Computed values

PET-OMat-S+D3(BJ) (machine-learned potential) run on zirconium(IV) chloride (ZrCl4) in C2/c finished: volume = 27 Å³ per atom [measured: ZrCl4 (P2/c): volume = 27.82 Å³/atom (diffraction)]
PBEsol run on CoFe in Cmmm, ε_[100] = +1.5%, uniaxial finished: net moment = 2.2 μB per atom [measured: unstrained CoFe (CuZn type, Pm-3m): saturation moment per atom = 2.35 μB (0 K, ordered state)]
PET-OMAD-S (machine-learned potential) run on HfSiC2 in P63mc finished: elastic constant C44 = 28.69 GPa, Poisson's ratio (Hill average) = 0.347, longitudinal speed of sound in a polycrystal = 5.721 km/s, transverse speed of sound in a polycrystal = 2.769 km/s, elastic Debye temperature = 393.4 K
PBE run on dolomite-type MgCdC2O6 in R-3 finished: mean electron mass = 0.89 electron masses
SevenNet-0 (machine-learned potential) run on Cd2SSe in P-6m2, +1.2% biaxial strain in the (0001) plane finished: lowest optical phonon at the zone centre (negative if imaginary) = 45.07 cm⁻¹
PBEsol run on Co3Sn2 in R-3m, +1.5% biaxial strain in the (0001) plane finished: lattice constant a = 5.289 Å, lattice constant c = 18.57 Å, density = 9.173 g/cm³, mean distance to the nearest neighbour = 2.550 Å, shortest distance from Co to its first shell of neighbours = 2.517 Å, longest distance from Co to its first shell of neighbours = 2.735 Å
PET-OMAD-S (machine-learned potential) run on GePbCSn in P-4m2 finished: volume = 23 Å³ per atom
PBE+U run on Ni2SiO5 in Cmc21 finished: volume = 12 Å³ per atom